Calculated properties

According to DFT-PBE, a nanosheet of Sc2SeTe2 (uniaxial ΔL/L_0 = +1% along the in-plane direction orthogonal to a shortest lattice vector) has an electron affinity of 4.63 eV.
At the DFT-PBEsol level, Cd3HgS2Se2 [P3m1] ((0001) in-plane biaxial strain of +1%) shows a lowest optical phonon at the zone centre (negative if imaginary) of 22.64 cm⁻¹.
According to DFT-HSE06, HfO2 [I4_1/amd] (lattice fixed to that of TiO2) has a computed smallest direct gap of 6.463 eV. In the lab, unstrained HfO2 (monoclinic, P21/c) shows a smallest direct gap of 5.61 eV (powder, 300 K, diffuse reflectance).
At the PBE+D3(BJ) level, BaPb3 [R-3m] (-2% strain applied along the [0001] axis) shows a density of states within about 0.4 eV of the Fermi level of 0.478 states/eV per atom, an energy relative to the unstrained cell of 2.455 meV/atom and a uniaxial stress, positive in tension of -1.170 GPa.
According to DFT-PBE, ILi [P6_3mc] has a lowest optical phonon at the zone centre (negative if imaginary) of 31.42 cm⁻¹, a mean electronic relative permittivity of 3.158, a long-wavelength refractive index (mean over directions) of 1.777 and a birefringence (extraordinary less ordinary index) of 0.008. When ILi (Fm-3m) is measured, the electronic permittivity is 3.8. When ILi (rocksalt, Fm-3m) is measured, the refractive index is 1.95 (single crystal).
At the r2SCANh level, AgNaTe [P4/nmm] shows a computed smallest direct gap of 1.452 eV.
According to optB88-vdW, OsRu [Cmmm] (lattice fixed to that of RuFe) has a magnetic moment of 0.00 μB per atom.
According to DFT (LDA), AlBN2 [R3] (remark: doubtful: it includes the strain energy of another functional's geometry) has a formation energy of -1.20 eV per atom.
At the EAM (force field) level, B2 NiAl [Pm-3m] (-0.75% biaxial strain in the (111) plane) shows a volume of 11.2 Å³ per atom. Measurements on unstrained NiAl (Pm-3m) find a volume of 11.96 Å³/atom (diffraction).
At the DFT-PBEsol level, Co3Fe2Pt3 [P4mm] shows a volume of 12.5 Å³ per atom.
According to MACE-MPA-0+D3(BJ) (machine-learned potential), Lu2NbO8Ta [P2] has a formation energy of -3.44 eV per atom.
At the PBE+D3(BJ) level, SSeW [Cm] (+3% [010] uniaxial strain, lateral dimensions fixed) shows an electron effective mass of 0.50 electron masses.
At the AM05 level, CrB-type PtTh shows a density of states within about 0.2 eV of the Fermi level of 0.688 states/eV per atom and a mean Fermi velocity of 5.119 10⁵ m/s.
According to DFT-PBE, O2Ti [P3_221] ((0001) in-plane biaxial strain of +1.6%) has a lattice constant a of 5.841 Å, a lattice constant c of 6.183 Å, a density of 2.178 g/cm³, a mean distance to the nearest neighbour of 1.824 Å, a shortest distance from Ti to its first shell of neighbours of 1.824 Å and a longest distance from Ti to its first shell of neighbours of 1.824 Å. When unstrained O2Ti (phase not stated) is measured, the density is 4.24 g/cm³ (given as specific gravity).
At the DFT-r2SCAN level, Sn3TeSSe4 [Cm] (remark: doubtful) shows a hole mass (harmonic mean over directions) of 0.523 m_e.
According to DFT (LDA), ZrPtSi [F-43m] has a computed smallest direct gap of 1.838 eV.
According to rVV10, GeBiSbTe4 [R-3m] (at 8 GPa) has a volume of 28.7 Å³ per atom.
According to DFT-PBEsol, AgAuNi2 [C2/m] (spin-polarized, FM) has a volume of 13.8 Å³ per atom.
At the PET-OMat-S (machine-learned potential) level, Mg4STe3 [P-4m2] (-0.75% biaxial strain in the (001) plane) (remark: without LO-TO splitting) shows a highest zone-center phonon of 310 cm⁻¹.
At the DFT-PBE level, α-Sc shows a lattice constant a of 3.320 Å, a lattice constant c of 5.164 Å, a density of 3.029 g/cm³, a mean distance to the nearest neighbour of 3.216 Å, a shortest distance from Sc to its first shell of neighbours of 3.216 Å and a longest distance from Sc to its first shell of neighbours of 3.320 Å. Experiment gives it a = 3.308, c = 5.267 Å (hcp, 298 K) and a density of 3 g/cm³ (hcp).
At the PET-OMAD-S (machine-learned potential) level, Si7Sn [Pmm2] (lattice fixed to that of GeSi7) (remark: without LO-TO splitting) shows a highest zone-center phonon of 525 cm⁻¹.
According to DFT-PBEsol, BiInS3 [R3c] has an elastic constant C13 of 42.86 GPa, an elastic constant C33 of 72.94 GPa, an elastic constant C44 of 16.28 GPa, a Poisson's ratio (Hill average) of 0.379, a longitudinal speed of sound in a polycrystal of 3.778 km/s and a transverse speed of sound in a polycrystal of 1.667 km/s.
According to RPBE, a nanosheet of SbSe4V (remark: doubtful: it includes the strain energy of another functional's geometry) has a formation energy of -0.36 eV per atom.
At the PW91 level, GePt6SiTa [P-6] shows a volume of 16.3 Å³ per atom.
At the DFT-r2SCAN level, a nanosheet of GeSc2Se2Te2 (in-plane strain: +1%, biaxial) shows a density of states within about 0.2 eV of the Fermi level of 0.238 states/eV per atom.
At the DFT-PBE level, Ge6Ni2Ru [P-3m1] shows a formation energy of -0.14 eV per atom.
At the optB88-vdW level, BaClP [I4mm] (lattice fixed to that of CaPCl) (remark: doubtful) shows a density of states within about 0.2 eV of the Fermi level of 0.400 states/eV per atom.
At the DFT (LDA) level, rock-salt NY [Fm-3m] ((001) in-plane biaxial strain of -1.6%) shows an energy relative to the unstrained cell of 9.750 meV/atom and a mean in-plane stress, positive in tension of -7.289 GPa.
According to r2SCAN+D3(BJ), BiSb3Se3Te3 [R3m] (at 1.5 GPa) has a lattice constant a of 4.146 Å, a lattice constant c of 58.63 Å, a density of 6.815 g/cm³, a mean distance to the nearest neighbour of 2.941 Å, a shortest distance from Se to its first shell of neighbours of 2.808 Å and a longest distance from Se to its first shell of neighbours of 3.059 Å.
At the DFT (LDA) level, AsAuClTl [P3m1] (remark: doubtful: it relaxed to a cell whose proportions differ from the given one's by over 8%) shows a formation energy of -0.07 eV per atom.
At the GW (G0W0 from PBE) level, ZrO2 [P42/nmc] (+1% uniaxial strain along [110]) shows a computed band gap of 5.42 eV. Experimentally, unstrained ZrO2 (tetragonal, P42/nmc) has a band gap of 5.8 eV.
According to MACE-MPA-0 (machine-learned potential), zinc-blende BP [F-43m] ((001) in-plane biaxial strain of -3%) (remark: without LO-TO splitting) has a highest zone-center phonon of 517 cm⁻¹. Experiment gives unstrained BP (zinc blende, F-43m) a highest zone-centre phonon of 794 cm⁻¹ (300 K, Raman scattering).